DFT results

## Pb$_{3}$SSe$_{2}$ (I4/mmm), P-on-Se substitution (PSe), substitution level 1/10
PET-OMAD-S (machine-learned potential) results
substitutional energy: 1.4 eV

## KCl, (110) film, about 11 Å thick, with Na for the outermost K
r²SCAN results
IP: 6.6 eV

## Ag2AlInCl8 (P-1)
PET-OMat-S+D3(BJ) (machine-learned potential) results
volume: 24 Å^3/atom

## titanium aluminide (TiAl) (P$\bar{6}$m2), (11$\bar{2}$0) face, 8.5 Å slab
LDA results
calculated E$_{gap}$: 0.0 eV
expt.: bulk TiAl (P4/mmm): band gap 0 eV (metallic, no gap)